Computed values

(10-10)-oriented wurtzite AlN surface, 13.5 Å film
functional: RPBE
electron affinity: 2.78 eV
expt.: AlN (wurtzite, P63mc): electron affinity = 1.9 eV (298 K)

Al2SiO5 in Cmcm
functional: DFT (PBE)
calculated band gap: 5.59 eV
expt.: Al2SiO5 (Pnma): band gap = 9.1 eV (single crystal, XPS valence edge plus core-level electron energy loss onset)

LaRu3SiGe in P6_3/mmc
functional: optB88-vdW
near-Fermi-level density of states (DOS, window half-width ≈ 0.4 eV): 0.861 states/eV per atom

hcp Zn in P63/mmc
functional: WC
near-Fermi-level density of states (DOS, window half-width ≈ 0.2 eV): 0.196 states/eV per atom
avg. Fermi velocity vF: 13.99 10⁵ m/s